Simulation summary

With LDA, we obtain for MgBr2 in P-3m1 a computed lowest direct bandgap of 3.890 eV. Experiment gives it a band gap of 8.2 eV.

With mBJ, we obtain for ScCu2InO4 in P-3m1 a computed lowest direct bandgap of 1.984 eV.

With GW (G0W0 from PBE), we obtain for InGaS2 in P6_3mc a computed lowest direct bandgap of 1.921 eV.

Calculations on Sc4AlN5 in I4/mmm with HSE06 yield a computed lowest direct bandgap of 1.107 eV.

Calculations on CaRh2O4 in Fd-3m with PBE yield a computed lowest direct bandgap of 1.318 eV.

Calculations on Pb3HfZr2S9 in P3m1 with r2SCAN yield a computed lowest direct bandgap of 1.246 eV.

With PBE, we obtain for InGaN2 in P3m1 a computed lowest direct bandgap of 0.466 eV. Measurements on In0.5Ga0.5N (alloy, wurtzite, P63mc) find a band gap of 1.75 eV (film, 295 K, optical absorption).

Calculations on MgCaCl4 in P2/m with LDA yield a computed lowest direct bandgap of 4.628 eV.

Calculations on AgSbSe2 in P3m1 with TPSS yield a computed lowest direct bandgap of 0.544 eV.

With GW (G0W0 from PBE), we obtain for Sc2BiAlO6 in R3 a computed lowest direct bandgap of 4.195 eV.

Calculations on SnSi2 in Imm2 with PBE0@PBE yield a computed lowest direct bandgap of 1.861 eV.

With mBJ, we obtain for HfSiO4 in R-3m (at 8 GPa) a computed lowest direct bandgap of 6.765 eV.

Calculations on InGa5P3As3 in Pm (-4.5% uniaxial strain along [100], other dimensions held) with HSE06@PBE yield a computed lowest direct bandgap of 1.659 eV.

Calculations on Cd2InAl3O8 in Cm (+4.5% biaxial strain in the (001) plane, other dimensions held) with PBE yield a computed lowest direct bandgap of 0.926 eV.

With GW (G0W0 from PBEsol), we obtain for Ti2PtNiSn2 in R3m a computed lowest direct bandgap of 1.241 eV.

With LDA, we obtain for CdZn3O4 in Cm a computed lowest direct bandgap of 0.265 eV. Experimentally, CdZn3O4 (alloy, P63mc) has a band gap of 2.46 eV (film, near-band-edge luminescence).

Calculations on HfTiO4 in I41md (+1.5% biaxial strain in the (001) plane) with HSE06 yield a computed lowest direct bandgap of 4.066 eV.

With PBEsol, we obtain for Ca2TiZrO6 in P4/mmm (at 2 GPa) a computed lowest direct bandgap of 2.510 eV.

Calculations on zinc-blende BeSe in F-43m with GW (G0W0 from PBE) yield a computed lowest direct bandgap of 5.607 eV. As measured, BeSe (F-43m) has a smallest direct gap of 5.5 eV (zincblende, direct gap at zone centre).

With HSE06@PBE, we obtain for GeHf5N8 in Pm a computed lowest direct bandgap of 2.461 eV.

With PBEsol, we obtain for TiC in P6_3mc a computed lowest direct bandgap of 0.494 eV.

Calculations on NaClF2 in R-3m with HSE06@PBE yield a computed lowest direct bandgap of 5.325 eV.

With PBE0@PBE, we obtain for willemite-II Si3N4 a computed lowest direct bandgap of 6.377 eV. As measured, Si3N4 (Fd-3m) has a band gap of 5.05 eV.

With optB88-vdW, we obtain for ScAl4BN6 in P3m1 (on the lattice of GaAl4BN6) a computed lowest direct bandgap of 3.108 eV.

With PBE, we obtain for Ba2HfO4 in I4/mmm a computed lowest direct bandgap of 3.647 eV.

With PBE, we obtain for HfSnO4 in P4/mmm a computed lowest direct bandgap of 0.786 eV.

With PBE, we obtain for B2NP in P3m1 a computed lowest direct bandgap of 0.907 eV.

With SCAN, we obtain for ZnHgI4 in P-4m2 (-2.4% biaxial strain in the (001) plane) a computed lowest direct bandgap of 1.837 eV.

Calculations on SrZrO3 in R3m with PBE yield a computed lowest direct bandgap of 3.839 eV.

With GW (G0W0 from PBE), we obtain for wurtzite ZnS in P6_3mc (-3.6% uniaxial strain along [11-20]) a computed lowest direct bandgap of 3.296 eV. Experimentally, unstrained ZnS (2H, P63mc) has a band gap of 3.91 eV (2 K, gap at Gamma).

With vdW-DF-cx, we obtain for Zr2PbSiO8 in I-4m2 (+0.8% uniaxial strain along [001]) a computed lowest direct bandgap of 2.200 eV.

Calculations on Y4MgZnSe8 in F-43m (at 0.5 GPa) with HSE06@PBE yield a computed lowest direct bandgap of 1.581 eV.